DFT results

Q: What does DD-RSH-CAM give for InGa2Al3N6 (P3m1)?
A: The calculated lowest direct bandgap is 3.060 eV.

Q: What does HSE06 give for SiGe3O8 (P1)?
A: The D_calc is 3.017 g/cm3, the average nearest-neighbor distance is 1.686 angstrom, the lattice parameter a is 5.079 angstrom, the b-axis lattice constant is 6.807 angstrom, the unit-cell edge length c is 6.894 angstrom and the average distance from Si to its 4 nearest neighbors is 1.620 angstrom.

Q: What does r2SCAN give for tetragonal MoPtO₄ (I4₁md)?
A: The softest optical mode frequency at q = 0 (negative if unstable) is 115.5 cm^-1.

Task: estimate the HSEsol result for orthorhombic Sc₂GaN₃ (Immm).
Answer: calculated lowest direct bandgap 2.806 eV

Task: estimate the PBEsol result for HgAsP (R3m).
Answer: elastic constant C44 3.88 GPa and Poisson's ratio (Voigt–Reuss–Hill average) 0.294

Q: What does r2SCAN give for tetragonal Ti₂Pt₂GeSi (P-4m2)?
A: The reciprocal of the direction-averaged inverse hole effective mass is 0.655 m0.

Task: estimate the HSE06 result for rhombohedral In₂Al₅As₄Bi₃ (R3m).
Answer: calculated VBM–CBM gap 0.00 eV

Task: estimate the PBEsol result for monoclinic NbP₂ (C2/m) (+3.6% uniaxial strain along [010]) (remark: without LO-TO splitting).
Answer: highest-frequency Γ mode without LO–TO splitting 446 cm^-1

Q: What does r2SCAN give for paramontroseite VO₂ (Pnma) (+2% biaxial strain in the (001) plane)?
A: The magnetic moment per atom is 0.33 Bohr magnetons per atom.

Task: estimate the r2SCAN result for triclinic Mo₃Se₃S₂Te (P1) (remark: doubtful: it includes the strain energy of another functional's geometry).
Answer: heat of formation -0.60 eV/atom

Task: estimate the MS2 result for trigonal LaAgZnAs₂ (P3m1).
Answer: calculated VBM–CBM gap 0.30 eV

Q: What does PBEsol give for β-NaS (P6₃/mmc) (+2% biaxial strain in the (0001) plane)?
A: The calculated VBM–CBM gap is 1.31 eV.

Task: estimate the DD-RSH-CAM result for tetragonal NaLi₂AgI₄ (I-42m).
Answer: calculated VBM–CBM gap 5.64 eV

Task: estimate the LDA result for tetragonal KLiO (P4/nmm).
Answer: electron band mass 0.50 m0

Task: estimate the HSE06 result for Ba2TiS2Te2 (I4/mmm) (remark: doubtful: it includes the strain energy of another functional's geometry).
Answer: heat of formation -1.77 eV/atom

Task: estimate the r2SCAN result for orthorhombic HfNb₂Ni₆Ga₃ (Immm).
Answer: average DOS within approximately ±0.4 eV of the Fermi level 0.638 states/eV per atom and ω_max(Γ) of the simulation cell 231.2 cm^-1

Task: estimate the evGW0@r2SCAN result for trigonal Zr₂SnS₂Se₄ (P3m1).
Answer: calculated VBM–CBM gap 1.17 eV

Task: estimate the HSE06 result for hexagonal RbY₂CsS₄ (P-6m2).
Answer: D_calc 3.867 g/cm3, average nearest-neighbor distance 2.927 angstrom, lattice parameter a 4.073 angstrom, unit-cell edge length c 15.67 angstrom and mean distance d_avg of the 6 nearest atoms from the Cs site 3.470 angstrom

Q: What does HSE06 give for tetragonal CaRuGa₂ (P4/mmm)?
A: The average DOS within approximately ±0.2 eV of the Fermi level is 0.279 states/eV per atom, the average electron speed at the Fermi level is 6.826 10⁵ m/s, the G_Hill is 60.10 GPa, the Hill Young's modulus E_H is 147.8 GPa, the elastic constant C11 is 175.8 GPa and the elastic constant C12 is 56.82 GPa.

Task: estimate the SevenNet-0 (machine-learned potential) result for monoclinic MgCdH₂O₂F₂ (Pm).
Answer: bulk modulus B 74 GPa

Q: What does PET-OMAD-S (machine-learned potential) give for monoclinic AgSb₃S₆ (C2/m)?
A: The mean atomic volume is 22.3 Å^3/atom.

Task: estimate the r2SCAN result for orthorhombic Ba₂SrSc (Pmmm).
Answer: average DOS within approximately ±0.2 eV of the Fermi level 1.418 states/eV per atom, average electron speed at the Fermi level 2.209 10⁵ m/s, orientationally averaged unscreened plasma frequency 2.429 eV and direction-averaged ρλ 27.25 10⁻¹⁶ Ω m²

Q: What does HSE06 give for orthorhombic Ga₂Sc₂BN₅ (Imm2) (on the lattice of Ga2Al2BN5)?
A: The calculated lowest direct bandgap is 3.344 eV.

Q: What does r2SCAN-L give for monoclinic FeCr₂S₄ (C2/m) (at 6 GPa)?
A: The mean atomic volume is 13.1 Å^3/atom.
When FeCr2S4 (Fd-3m) at ambient pressure is measured, the volume is 17.85 Å³/atom (diffraction).

Q: What does r2SCAN give for tetragonal Zr₅Zn (P4/mmm)?
A: The average DOS within approximately ±0.2 eV of the Fermi level is 1.231 states/eV per atom, the orientationally averaged unscreened plasma frequency is 4.267 eV, the ω_p (basal plane) is 4.750 eV, the direction-averaged ρλ is 10.09 10⁻¹⁶ Ω m², the (ρλ)_ab is 8.166 10⁻¹⁶ Ω m² and the c-axis resistivity scaling figure of merit (ρ_0λ) is 19.09 10⁻¹⁶ Ω m².

Task: estimate the HSE06 result for orthorhombic Ti₄PtZn (Cmmm) (on the lattice of Hf4PtZn).
Answer: softest optical mode frequency at q = 0 (negative if unstable) -86.03 cm^-1

Task: estimate the PBEsol result for rhombohedral Hf₂Ta₃Pt (R-3m) (on the lattice of Hf2V3Pt) (remark: without LO-TO splitting).
Answer: highest-frequency Γ mode without LO–TO splitting 334 cm^-1

Task: estimate the r2SCAN result for dhcp Pd (P63/mmc) (remark: doubtful).
Answer: average DOS within approximately ±0.2 eV of the Fermi level 2.108 states/eV per atom

Q: What does r2SCAN+rVV10 give for trigonal Se (P3₁21) (+1.5% biaxial strain in the (0001) plane)?
A: The mean atomic volume is 27.5 Å^3/atom.
As measured, unstrained Se (P3221) has a volume of 27.10 Å³/atom (diffraction).

Q: What does r2SCAN give for tetragonal BaZrAg (P4/nmm) (remark: doubtful)?
A: The ω_p ∥ c is 1.516 eV.

Task: estimate the HSE06 result for Fe2AlB2 (Cmmm).
Answer: magnetic moment per atom 0.62 Bohr magnetons per atom
Experimentally, it has a saturation moment per atom of 0.48 μB (2 K, saturation magnetisation).

Q: What does HSE06 give for cubic ScNiCoIn (F-43m) (on the lattice of ScIrCoIn)?
A: The calculated VBM–CBM gap is 0.00 eV.